First-principles data

DFT (PBE) run on SbVSe4, 2D sheet finished: electron work function = 5.44 eV
DFT (PBE) run on Li2BiAsO6 (R3) (remark: doubtful: it includes the strain energy of another functional's geometry) finished: E_f = -1.34 eV/atom
B3PW91 run on orthorhombic SiGe (#51) finished: computed smallest valence-to-conduction band gap at the same k-point = 1.581 eV
PET-OMat-S (machine-learned potential) run on CaMg14Nb (P-6m2), +0.8% biaxial strain in the (0001) plane finished: atomic volume = 23.4 Å3/atom
DFT (r2SCAN) run on rhombohedral Ag2Sn (#166) finished: DOS within ~0.2 eV of E_F = 0.272 states/eV per atom, mean Fermi velocity ⟨v_F⟩ = 11.71 10⁵ m/s
DFT (PBE) run on InAl2NSb2 (I-4m2) finished: E_f = -0.01 eV/atom
hybrid DFT (HSE06) run on tetragonal YErV2O8 (#82), ε_biax = +3% in the (001) plane finished: total magnetic moment per atom = 0.25 μB per atom
DFT (PBEsol) run on monoclinic NiCuSe2S2 (#10), uniaxially strained by +1% along [001] finished: atomic volume = 16.7 Å3/atom
DFT (PBE) run on trigonal Cd4Hg2STe5 (#156), uniaxially strained by +1% along [0001] finished: atomic volume = 34.9 Å3/atom
DFT (LDA) run on In3PAsSb (P3m1) finished: E_f = -0.14 eV/atom
DFT (PBEsol) run on rhombohedral InAl3O6 (#146) (remark: without LO-TO splitting) finished: top zone-centre optical mode = 702 cm⁻¹
DFT (PBE) run on hcp gold (#194), ε_biax = +0.5% in the (11-20) plane finished: (11-20) out-of-plane strain = -1.108 %
DFT (PBEsol) run on monoclinic CuSn3 (#12) finished: minimum pair distance r_min around Sn sites = 2.680 angstrom
DFT (PBE) run on rhombohedral KNbO3 (R3m), -2.4% uniaxial strain along [11-20] (remark: doubtful) finished: minimum first-shell distance around O = 1.843 angstrom, average lateral strain = 1.195 %
PBE+D3 run on trigonal In4Al2N3Sb3 (#156) finished: DOS within ~0.4 eV of E_F = 0.182 states/eV per atom
Stillinger-Weber (force field) run on monoclinic Cd3ZnS3Se (#6) finished: atomic volume = 24.3 Å3/atom
MACE-MPA-0 (machine-learned potential) run on C15 CaAl2 finished: E_f = -0.34 eV/atom; vs experimental value: formation enthalpy = -100 kJ/mol
DFT (PBEsol) run on hexagonal LaPt5 (#191) finished: ρ = 16.84 g/cm^3, average nearest-neighbour interatomic distance = 2.756 angstrom, cell parameter a = 5.382 angstrom, cell parameter along the c axis = 4.380 angstrom, mean first-shell distance at the Pt site = 2.687 angstrom; vs experimental value: a = 5.39, c = 4.38 Å (quoted from Pearson's handbooks)
DFT (PBEsol) run on epsilon-Ag3Sn (Pmmn) finished: DOS within ~0.2 eV of E_F = 0.261 states/eV per atom
PET-OMat-S (machine-learned potential) run on tetragonal AlSc4N5 (#87) finished: atomic volume = 11.0 Å3/atom
optB86b-vdW run on trigonal TaNbC (#164) finished: atomic volume = 13.9 Å3/atom
DFT (r2SCAN) run on δ-molybdenum mononitride (#186), uniaxial [1-100] strain of -3%, laterally clamped (remark: doubtful: the cells may differ in a second way, such as a distortion that only some of them made, so their differences needn't come from the stated change) finished: DOS within ~0.4 eV of E_F = 0.385 states/eV per atom, E_strain = 15.50 meV/atom, uniaxial stress σ (positive in tension) = -19.17 GPa
DFT (PBEsol) run on orthorhombic In2GaAlAs4 (#25), with the lattice vectors of In2GaAlSb4 finished: softest optical mode frequency at q = 0 (negative if unstable) = 54.76 cm⁻¹
MACE-MPA-0 (machine-learned potential) run on Pt3PdGe2Si2 (Pm) (remark: without LO-TO splitting) finished: top zone-centre optical mode = 337 cm⁻¹
PET-OMat-S (machine-learned potential) run on Ti2WAl9 (P4/mmm) finished: single-crystal elastic constant C44 = 75.69 GPa
MACE-MPA-0 (machine-learned potential) run on W2GeSiO8 (Cmm2) finished: softest optical mode frequency at q = 0 (negative if unstable) = 123.7 cm⁻¹
DFT (PBEsol) run on ZrHf2C2Si (P3m1), -1.2% biaxial strain in the (0001) plane finished: (0001) out-of-plane strain = 0.880 %
PET-OMat-S (machine-learned potential) run on trigonal HgZnS2 (#156), ε_biax = +1% in the (11-20) plane finished: atomic volume = 23.7 Å3/atom
PET-OMAD-S (machine-learned potential) run on Heusler AlTaRu2 (Fm-3m) finished: polycrystalline longitudinal sound velocity = 5.905 km/s, shear sound speed (polycrystalline) = 3.345 km/s, θ_D from elastic constants = 456.1 K
SCAN run on tetragonal TaNb3C2N2 (#139), ε_biax = -1% in the (001) plane finished: DOS within ~0.2 eV of E_F = 0.392 states/eV per atom
DFT (PBEsol) run on hexagonal ZrTiN2 (#187), ε_biax = -1.5% in the (0001) plane finished: DOS within ~0.2 eV of E_F = 0.293 states/eV per atom, mean Fermi velocity ⟨v_F⟩ = 4.364 10⁵ m/s, E_strain = 9.486 meV/atom, mean in-plane stress (negative in compression) = -9.337 GPa
PET-OMAD-S+D3(BJ) (machine-learned potential) run on rhombohedral InGaSe2 (#160) finished: E_f = -0.45 eV/atom